{"formula": "Ni2C", "sg": "P63/mmc, No. 194", "xc": "HSE06", "near-Fermi-level density of states (DOS, window half-width ≈ 0.4 eV) [states/eV per atom]": 0.171}
{"formula": "Sc4Ag2MgCu", "sg": "Amm2", "case": "1 + 1 superlattice", "xc": "HSE06", "near-Fermi-level density of states (DOS, window half-width ≈ 0.4 eV) [states/eV per atom]": 0.551}
{"formula": "hexagonal NbB2", "xc": "WC", "near-Fermi-level density of states (DOS, window half-width ≈ 0.4 eV) [states/eV per atom]": 0.342}
{"formula": "UAsS", "sg": "P4/nmm, No. 129", "xc": "r²SCAN", "near-Fermi-level density of states (DOS, window half-width ≈ 0.4 eV) [states/eV per atom]": 0.774, "spin polarization P close to the Fermi level [%]": 77.42, "largest on-site spin moment [Bohr magnetons]": 2.549, "experimental value": "ordered moment = 1.24 μB (for U, by neutron scattering)"}